tetragonal rubidium sodium magnesium phosphide RbNaMg₂P₂ [P4mm, tetragonal] by HSE06 -> calculated bandgap 1.96 eV
cubic barium lanthanum niobium oxide Ba₂LaNbO₆ [Pn-3, cubic] by HSE06 -> calculated bandgap 4.57 eV
orthorhombic Ag₃TaSe₂S₂ [Cmm2, orthorhombic] by HSE06 -> calculated bandgap 2.56 eV
tetragonal yttrium iron cobalt silicide YFeCoSi₂ [I-4m2, tetragonal] by r2SCAN -> calculated bandgap 0.00 eV
tetragonal lanthanum yttrium vanadium oxide LaYV₂O₈ [I-4m2, tetragonal] by r2SCAN -> calculated bandgap 3.39 eV
monoclinic ZrSiP₂ [Pm, monoclinic] by HSE06 -> calculated bandgap 0.00 eV
orthorhombic lithium oxide Li₂O₂ [Cmce, orthorhombic] by HSE06 -> calculated bandgap 5.29 eV; vs experiment: Li2O2 (P63/mmc): optical gap 3.0 eV (powder, 295 K, UV/Vis diffuse reflectance)
monoclinic Mg₃Se₂S [Cc, monoclinic] by GW (G0W0 from r2SCAN) -> calculated bandgap 4.84 eV
rhombohedral NdFe₃(BO₃)₄ [R32, rhombohedral] by HSE06 (remark: 4f levels left out) -> calculated bandgap 3.73 eV
tetragonal YZnAsO [P4/nmm, tetragonal] by HSE06 -> calculated bandgap 1.80 eV; vs experiment: band gap 1.9 eV (optical)
monoclinic potassium lithium copper bromide KLiCuBr₃ [C2/m, monoclinic] by HSE06 -> calculated bandgap 3.49 eV
orthorhombic calcium yttrium copper sulfide CaYCuS₃ [Pnma, orthorhombic] by HSE06 -> calculated bandgap 2.09 eV
orthorhombic CsSi₃As₃ [Pbam, orthorhombic] by HSE06 -> calculated bandgap 1.85 eV
monoclinic cesium nickel oxide Cs₈Ni₃O₈ [C2/m, monoclinic] by r2SCAN+U+rVV10 -> calculated bandgap 1.48 eV
Co5Ge3 [Cmcm] by r2SCAN -> calculated bandgap 0.00 eV
monoclinic La₄O₃N₂ [C2/m, monoclinic] by HSE06 -> calculated bandgap 2.60 eV
orthorhombic AgScSbS₄ [Imma, orthorhombic] by r2SCAN -> calculated bandgap 0.00 eV
monoclinic Cu-Al compound Cu₇Al₃ [C2/m, monoclinic] by r2SCAN -> calculated bandgap 0.00 eV
monoclinic C₁₀H₁₀Br₂O₂ [Cc, monoclinic] by HSE06 -> calculated bandgap 2.68 eV
hexagonal Al₃BC₃ [P6₃/mmc, hexagonal] by HSE06 -> calculated bandgap 2.63 eV
orthorhombic Sc-Hf-Cu-Al compound ScHfCu₂Al₄ [Amm2, orthorhombic] by r2SCAN -> calculated bandgap 0.00 eV
monoclinic calcium neodymium plutonium nitride Ca₃Nd₂PuN₆ [C2/m, monoclinic] by HSE06 (remark: 4f levels left out) -> calculated bandgap 1.33 eV
Li3CuV4O12 [C2] by HSE06 -> calculated bandgap 1.94 eV
monoclinic Na₂HPO₃ [P2₁/c, monoclinic] by HSE06 -> calculated bandgap 7.60 eV